Simulation summary

Calculations on HfZr2TiO8 (space group P2) (P2 order with 75% unlike pairs) with WC (remark: doubtful: it includes the strain energy of another functional's geometry) yield a ΔE_f of -3.41 eV/atom.
Calculations on SiC (space group C2/c) with PW91 (remark: doubtful: it includes the strain energy of another functional's geometry) yield a ΔE_f of 0.45 eV/atom. When SiC (F-43m) is measured, the formation enthalpy is -73.1 kJ/mol, or -0.379 eV per atom (give or take 0.033, at 298 K).
Calculations on In2B3N5 (space group R3m, #160) with PET-OMAD-S (machine-learned potential) yield a ΔE_f of -0.10 eV/atom.
Calculations on ZrWSe4 (space group Pc, #7) with PET-MAD-S 1.6 (machine-learned potential) yield a ΔE_f of -0.71 eV/atom.
With MACE-MPA-0 (machine-learned potential), we obtain for BaLa3As3S (space group P-6m2, #187) a ΔE_f of -1.45 eV/atom.
Calculations on CuGeSeTe (space group P4/mmm, #123) with SCAN (remark: doubtful: it includes the strain energy of another functional's geometry) yield a ΔE_f of -0.03 eV/atom.
With PET-OMat-S (machine-learned potential), we obtain for PtCo3Si4 (space group R3, #146) a ΔE_f of -0.52 eV/atom.
With SCAN, we obtain for Pb2NbSnO6 (space group I4mm) (remark: doubtful: it includes the strain energy of another functional's geometry) a ΔE_f of -1.83 eV/atom.